Computed values

We ran r²SCAN on Ni2B (C2/m) and found that its atomic volume is 8.7 Å³/atom. In experiments on Ni2B (I4/mcm), the volume is 8.82 Å³/atom (diffraction).